Simulation summary

Compound & Space group & Case & Theory & Remark & Result & observed \\
\hline
C6H8Ga2O4 & P-1, triclinic & - & r²SCAN+D3(BJ) & - & CBM effective mass 0.70 m₀ & - \\
BeCd3S4 & I-42m, tetragonal & - & CAM-B3LYP & - & calculated lowest direct bandgap 5.387 eV & - \\
Sc2SeTe2 & R3m, rhombohedral & +2.4% (0001) biaxial strain & r²SCAN+rVV10 & - & a 4.127 angstrom; unit cell dimension c 58.77 angstrom; ρ_calc 4.875 g cm⁻³; nearest-neighbor distance averaged over all atoms 2.832 angstrom; minimum first-shell distance around Se 2.653 angstrom; distance from selenium to the furthest atom in its first coordination sphere 2.915 angstrom & - \\
CCl3F3Ge & C2/m, monoclinic & +3% [100] uniaxial strain & evGW@r²SCAN & - & calculated lowest direct bandgap 9.757 eV & - \\
BaAg2ZnPb & Imm2 & - & r2SCAN & - & calculated band-gap energy 0.00 eV & - \\
Mg2Cu & P-3m1 & on the lattice of Al2Cu & WC & - & electronic density of states near the Fermi level (within about 0.2 eV) 0.322 states/eV per atom & - \\
PbLa2O4 & Cmcm & - & DD-r²SCANH & - & calculated lowest direct bandgap 4.579 eV & - \\
PbGe3O8 & C2/m & - & MACE-MPA-0 (machine-learned potential) & - & polycrystalline shear modulus in the Voigt-Reuss-Hill approximation 94.86 GPa; Young's modulus (Voigt–Reuss–Hill average) 239.8 GPa; νH 0.264; aggregate compressional wave velocity VP 6.479 km/s; speed of sound (shear waves, polycrystal) 3.670 km/s; θD from the mean sound velocity 548.5 K & - \\
In5N4P & I-4m2, tetragonal & - & r2SCAN & - & calculated band-gap energy 0.00 eV & - \\
wurtzite ZnSe & P63mc, hexagonal & initialized in the wurtzite phase & PBEsol & - & average volume per atom 22.4 Å³ per atom & volume = 22.39 Å³/atom (diffraction) \\
TiTa2C & Cmmm, orthorhombic & - & PBEsol & without LO-TO splitting & highest phonon wavenumber at q = 0 (without LO–TO splitting) 802 1/cm & - \\
Zr5S8 & R-3m, rhombohedral & - & WC & - & electronic density of states near the Fermi level (within about 0.4 eV) 0.377 states/eV per atom & - \\
Mg4Nb2S9 & P63/m, hexagonal & - & HSE06 & - & calculated lowest direct bandgap 2.443 eV & - \\
Ti6C3S2 & C2/m, monoclinic & - & MS-PBEl & - & electronic density of states near the Fermi level (within about 0.4 eV) 0.488 states/eV per atom & - \\
MnCoSi & I4mm, tetragonal & - & WC & - & electronic density of states near the Fermi level (within about 0.2 eV) 0.625 states/eV per atom; mean Fermi velocity ⟨vF⟩ 2.867 10⁵ m/s; spin polarization around the Fermi energy 60.59 %; maximum spin magnetic moment on a single atom 1.802 μ_B & MnCoSi (Pnma): ordered moment = 2.2 μB (powder, for Mn, neutron diffraction) \\
LiFeI4 & P2/m, monoclinic & FM spin arrangement & rev-vdW-DF2 & - & magnetic moment 0.68 Bohr magnetons per atom & - \\